Computed values

Formula & Symmetry & Case & Theory & Remark & Result & expt. \\
\hline
ordered Ga₀.₅Al₀.₅Bi & P-4m2, tetragonal & keeping the GaAlSb₂ lattice & r2SCAN+rVV10 & doubtful & shear modulus (Hill average) 19.91 GPa; Young's modulus (Hill average) 54.49 GPa; elastic constant C11 96.62 GPa; elastic constant C12 52.18 GPa; elastic constant C13 58.75 GPa; elastic constant C33 89.42 GPa & - \\
alpha-cristobalite SiO₂ & - & under biaxial strain of +1% in the (110) plane & HSE06 hybrid DFT & - & computed smallest direct gap 7.582 eV & unstrained SiO2 (P42/mnm): optical gap 8.75 eV (single crystal, 290 K, optical absorption threshold) \\
Li2SnN2 & P-3m1 & - & HSE06@PBE & - & computed band gap 3.11 eV & - \\
TiW & R-3m, rhombohedral & - & DFT (PBEsol) & - & density of states within about 0.2 eV of the Fermi level 1.456 states/eV per atom; mean Fermi velocity 3.863 10⁵ m/s; energy relative to the R3 structure 213.3 meV/atom & - \\
wurtzite AlSb & - & - & GW (G0W0@PBEsol) & - & computed band gap 1.51 eV & AlSb (sphalerite, F-43m): band gap 1.58 eV (300 K, indirect) \\
TaNiAl₂ & I-4m2, tetragonal & -4.5% strain along the [001] axis, no transverse cell relaxation & DFT (PBE) & - & mean distance to the nearest neighbour 2.692 Å; shortest distance from Ta to its first shell of neighbours 2.692 Å; longest distance from Ta to its first shell of neighbours 2.725 Å & - \\
TiSnS₄ & - & sheet & DFT (PBE) & - & electron affinity 6.31 eV & - \\
SrSc₂NbO₆ & R32, rhombohedral & under 1.5 GPa & BLYP & - & volume 13.4 Å³ per atom & - \\
Ti₂NbVSi₈ & C222, orthorhombic & - & PET-MAD-S 1.6 (machine-learned potential) & without LO-TO splitting & highest zone-center phonon 434 cm⁻¹ & - \\
ordered GeSe₀.₅Te₀.₅ & Cm, monoclinic & uniaxially strained by +0.75% along [010] & r2SCAN meta-GGA & - & energy relative to the unstrained cell 0.304 meV/atom; uniaxial stress, positive in tension 0.495 GPa & - \\
RbSbP₂ & Fd-3m, cubic & - & DFT-LDA & - & density of states within about 0.2 eV of the Fermi level 0.885 states/eV per atom & - \\
LiAg₃ & P6₃/mmc, hexagonal & - & LDA (VWN) & - & density of states at the Fermi level 0.319 states/eV per atom & - \\
MgLaGa & P-62m, hexagonal & - & DFT (PBEsol) & - & volume 24.7 Å³ per atom & volume 25.56 Å³/atom (diffraction) \\
ordered W₀.₅Mo₀.₅Se₂ & - & sheet & DFT (PBEsol) & - & electron affinity 3.82 eV & - \\
ordered In₁.₅Al₀.₅PBi & R3m, rhombohedral & - & SCAN & - & density of states within about 0.2 eV of the Fermi level 0.138 states/eV per atom & - \\
ZrNbO₄ & P2₁/m, monoclinic & under 6 GPa & MS2 & doubtful & density of states within about 0.4 eV of the Fermi level 0.555 states/eV per atom & - \\
B₂NAs & P-4m2, tetragonal & under biaxial strain of -0.5% in the (110) plane & HSE06 hybrid DFT & - & computed smallest direct gap 0.877 eV & - \\
PbSiGe₂ & Ima2, orthorhombic & Ima2-ordered & DFT (PBE) & doubtful: it includes the strain energy of another functional's geometry & energy relative to the P-4m2 order 9.360 meV/atom & - \\
3C-GaP & - & - & MS2 & - & computed smallest direct gap 2.446 eV & smallest direct gap 2.78 eV (298 K, at zone centre) \\
ScNbP₂I₂ & P2/m, monoclinic & - & DFT-LDA & doubtful: it includes the strain energy of another functional's geometry & formation energy -0.73 eV per atom & - \\
Zr₂Si₃C₃Sn₂ & R3m, rhombohedral & - & TPSS & - & density of states within about 0.2 eV of the Fermi level 0.422 states/eV per atom & - \\
CSi₃ & R3m, rhombohedral & - & DFT (PBE) & - & density of states within about 0.2 eV of the Fermi level 0.166 states/eV per atom & - \\
Sn₂GeTe₃ & P-3m1, trigonal & - & DFT-LDA & - & lattice constant a 4.272 Å; lattice constant c 10.75 Å; density 6.769 g/cm³; mean distance to the nearest neighbour 3.024 Å; shortest distance from Te to its first shell of neighbours 2.951 Å; longest distance from Te to its first shell of neighbours 3.103 Å & - \\
ordered GaTe₀.₂₅Se₀.₅S₀.₂₅ & P3m1, trigonal & P3m1 chemical order, 12% hetero-pairs & PBE+D3(BJ) & - & volume 25.2 Å³ per atom & - \\
SnSi11 & R3 & +1.5% biaxial strain in the (0001) plane & DFT-LDA & - & energy relative to the unstrained cell 6.079 meV/atom; mean in-plane stress, positive in tension 3.073 GPa & - \\
FeNiO₂ & C2/m, monoclinic & uniaxially strained by +1% along [010] & DFT-LDA & - & largest spin moment on one atom 3.167 μB & - \\
Gd₃InN & Pm-3m, cubic & - & DFT (PBE) & doubtful & density of states within about 0.2 eV of the Fermi level 0.600 states/eV per atom; spin polarisation near the Fermi level -31.12 % & - \\
LiPd2Cd & Fm-3m & - & DFT (PBEsol) & - & lowest optical phonon at the zone centre (negative if imaginary) 130.2 cm⁻¹ & - \\
CoRu₂NiSi₄ & Pm, monoclinic & - & DFT (PBE) & - & formation energy -0.53 eV per atom & - \\
AlB3N4 & Imm2 & at 2 GPa & GFN1-xTB (tight binding) & - & computed band gap 0.49 eV & - \\
Tl3SbTe3 & R3m & +4.5% shear strain between [0001] and [11-20] & DFT (PBEsol) & - & energy relative to the unstrained cell 2.008 meV/atom; shear stress 0.427 GPa & - \\
WSSe & - & sheet & PET-OMat-S (machine-learned potential) & without LO-TO splitting & highest zone-center phonon 395 cm⁻¹ & - \\